Ni21Zn2B20 (I4/mmm): theory against experiment

Volume. In the lab it is 8.63 Å³/atom (293 K, diffraction). Calculations give 8.38 Å³/atom with r2SCAN meta-GGA.